Benchmark for Sc3OsC4 (C2/m)

Volume: expt.: 11.52 Å³/atom (293 K, diffraction) | calculated: r²SCAN 11.55 Å³/atom